DFT results

## triclinic Bi1 Mn1 O5 V1 [No. 2]
r²SCAN+U results
volume: 13.7 Å³/atom

## monoclinic O8 Pr3 Re1 [No. 14]
DFT-r2SCAN results
volume: 13.7 Å³/atom
observed: volume 13.38 Å³/atom (diffraction)

## monoclinic Cu1 La3 Pd3 [No. 12]
DFT-r2SCAN results
volume: 24.0 Å³/atom

## monoclinic N2 Pm4 S3 [No. 12]
DFT-r2SCAN results
volume: 23.4 Å³/atom

## monoclinic Bi4 Po3 Se3 [No. 8]
r²SCAN+rVV10 results
volume: 32.9 Å³/atom

## tetragonal Ge2 La1 Mn1 Nb1 [No. 119]
DFT-r2SCAN results
volume: 20.5 Å³/atom

## trigonal Cl6 Eu2 K1 [No. 162]
r²SCAN+rVV10 results
volume: 32.0 Å³/atom

## rhombohedral Np1 Pu3 Rb3 S8 [No. 166]
r²SCAN+rVV10 results
volume: 29.9 Å³/atom

## SrVNiAs2 [I-4m2]
DFT-r2SCAN results
volume: 19.8 Å³/atom

## monoclinic F6 Pd1 Rh1 [No. 14]
DFT-r2SCAN results
volume: 12.6 Å³/atom

## hexagonal Fe3 Sc2 Si1 [No. 194]
DFT-r2SCAN results
volume: 14.5 Å³/atom

## monoclinic C22H18Br2N2O8 [No. 12]
r²SCAN+rVV10 results
volume: 10.1 Å³/atom

## orthorhombic Ga2 Pb1 S4 [No. 70]
DFT-r2SCAN results
volume: 23.4 Å³/atom

## Y4SbTe2Se [P2/m]
r²SCAN+rVV10 results
volume: 27.8 Å³/atom

## cubic Au2 Bi1 La1 [No. 225]
r²SCAN+rVV10 results
volume: 24.4 Å³/atom

## Chevrel-phase NaMo6Se8
DFT-r2SCAN results
volume: 21.4 Å³/atom
observed: volume 20.66 Å³/atom (300 K, diffraction)